Calculated properties

When Fe₂Pt₃Ni in C2/m is calculated with N12, the formation energy from the elements is -0.16 eV per atom.
We ran PBEsol on Ga₂BP₃ in P3m1 (ε_[0001] = -1.2%, uniaxial) and found that its volume per atom is 17.0 Å3/atom.
We ran r2SCAN on Al₅P₃As₂ in Imm2 (at 2 GPa) and found that its lowest zone-centre optic mode frequency (negative when imaginary) is 85.13 cm⁻¹, its mean κ_lat (T = 300 K) is 47.50 W/m-K and its lattice thermal conductivity (κ_xx + κ_yy + κ_zz)/3 at 300 K with one isotope per element is 47.50 W/m-K.
We ran PBEsol on Sc₂SbAsO₆ in R3m and found that its hole conductivity effective mass (directional harmonic mean) is 1.771 m0, its polycrystalline shear modulus in the Voigt-Reuss-Hill approximation is 32.06 GPa, its Hill-averaged Young's modulus is 85.80 GPa, its C11 is 179.5 GPa and its C12 is 101.4 GPa.
We ran r2SCANh on Li₂InGaTe₄ in I4̄ (at 8 GPa) and found that its calculated smallest direct gap is 2.936 eV.
We ran PET-OMat-S (machine-learned potential) on Sn₂GePb₅ in Pm (biaxial ε_∥ = +1.5%, (001) plane) and found that its total energy per atom referenced to zero strain is 2.955 meV/atom and its mean in-plane stress (negative in compression) is 0.810 GPa.
We ran rVV10 on CaGe3S4 in Pm (+2.4% biaxial strain in the (010) plane) and found that its lowest zone-centre optic mode frequency (negative when imaginary) is 37.75 cm⁻¹.
When La2W4Pb3SiC2 in I4mm is calculated with PBEsol, the formation energy from the elements is 0.07 eV per atom.
When Cu₂IrAg in P4/mmm is calculated with HSE06 (remark: without LO-TO splitting), the highest Γ-point phonon frequency is 237 cm⁻¹.
We ran PBEsol on nickel germanide in P4/nmm (biaxial ε_∥ = -3%, (110) plane) and found that its DOS near E_F (about ±0.2 eV) is 0.329 states/eV per atom, its average band velocity magnitude at E_F is 5.661 10⁵ m/s, its total energy per atom referenced to zero strain is 30.30 meV/atom and its mean in-plane stress (negative in compression) is -13.45 GPa.
When NaHSe in R-3m is calculated with r2SCAN, the effective mass of electrons is 0.41 m0.
When Ti6InSn2 in P-62m is calculated with LDA, the formation energy from the elements is -0.23 eV per atom.
We ran HSE06 on rhenium triboride in R3̄m and found that its formation energy from the elements is -0.12 eV per atom.
When Y2AlSi2 in C2/m is calculated with AM05, the volume per atom is 19.8 Å3/atom. In the lab, Y2AlSi2 (Immm) shows a volume of 20.17 Å³/atom (diffraction).
When Ag₃AuTe₂ in R32 is calculated with r2SCAN, the formation energy from the elements is -0.04 eV per atom.
When LaSc₂NC₂ in P3̄m1 (with the lattice vectors of LaSc₂NO₂) is calculated with MACE-MPA-0 (machine-learned potential) (remark: without LO-TO splitting), the highest Γ-point phonon frequency is 526 cm⁻¹.
We ran r2SCAN on Zr₄GeSi in I422 (biaxial ε_∥ = -1.5%, (100) plane) and found that its c lattice constant is 5.273 Å, its mass per unit volume is 6.674 g cm⁻³, its mean NN distance is 2.758 Å, its shortest Si–X distance (X in the first shell) is 2.637 Å, its longest Si–X distance (X = first-shell neighbor) is 2.837 Å and its perpendicular strain ε_⊥ along the (100) normal is 0.916 %.
We ran HSE06 on Ba2Cu3Se5 in Cmmm and found that its DOS near E_F (about ±0.2 eV) is 0.246 states/eV per atom.
When GeSiC2 in P-6m2 (-1% uniaxial strain along [11-20]) is calculated with M11, the calculated bandgap is 6.52 eV.
We ran r2SCAN on PbGe₁₂Si₃ in P3m1 and found that its DOS near E_F (about ±0.4 eV) is 0.107 states/eV per atom.
When B2NAs in P-4m2 (+0.8% uniaxial strain along [001]) is calculated with GFN1-xTB (tight binding), the calculated smallest direct gap is 2.321 eV.
When CaZn₂In in P4/mmm is calculated with vdW-DF-cx, the volume per atom is 20.9 Å3/atom.
We ran LDA on CaTl2Br4 in C2/m (remark: doubtful: it relaxed to a cell whose proportions differ from the given one's by over 8%) and found that its formation energy from the elements is -1.63 eV per atom.
We ran PET-OMAD-S (machine-learned potential) on silicon disulfide in P3₂21 (at 1.5 GPa) and found that its volume per atom is 20.2 Å3/atom. As measured, SiS2 (I-42d) at ambient pressure has a volume of 21.34 Å³/atom (diffraction).
When FrCsAgGaF₆ in F4̄3m is calculated with PET-MAD-S 1.6 (machine-learned potential), the formation energy from the elements is -2.71 eV per atom.
We ran PBEsol+D3 on Al3Ga2PAs4 in Imm2 (at 0.5 GPa) and found that its volume per atom is 22.2 Å3/atom.
We ran PBEsol+SOC on Ir2PdGa in P4/mmm (on the lattice of Ir2NiGa) and found that its DOS near E_F (about ±0.2 eV) is 0.653 states/eV per atom.
We ran PET-OMat-S (machine-learned potential) on AlY4Ga3 in P4/mmm and found that its lowest zone-centre optic mode frequency (negative when imaginary) is 66.78 cm⁻¹.
When TiMoAl in P63/mmc (on the lattice of TiNbAl) is calculated with LDA, the DOS near E_F (about ±0.2 eV) is 0.609 states/eV per atom.
We ran rev-vdW-DF2 on Sn₂PtS₆ in C2/m and found that its hole conductivity effective mass (directional harmonic mean) is 0.425 m0.
We ran RS-DDH on HfPtSi in F4̄3m (at 2.5 GPa) and found that its calculated smallest direct gap is 2.526 eV.
When Zr₃IrNi₂Zn₃ in P6̄2m is calculated with LDA, the DOS near E_F (about ±0.2 eV) is 0.702 states/eV per atom.